[revTPSS] farringtonite (Mg3(PO4)2): a = 5.108 Å, unit-cell edge length b = 8.277 Å, c = 8.901 Å, β = 120.88 deg [experimental value: a = 5.075, b = 8.236, c = 8.831 Å (powder XRD, on the paper's own axes)]
[revPBE+D3] LuCo3 [R-3m]: a = 4.862 Å, c = 23.765 Å [experimental value: a = 4.955, c = 24.101 Å (PuNi3 type, X-ray diffraction)]
[vdW-DF2] D022 VNi3 [I4/mmm]: a = 3.611 Å, c = 7.381 Å [experimental value: a = 3.54, c = 7.22 Å (D0_22)]
[r2SCAN0] body-centered cubic Rb: a = 5.768 Å [experimental value: a = 5.62 Å (bcc, equilibrium value at absolute zero)]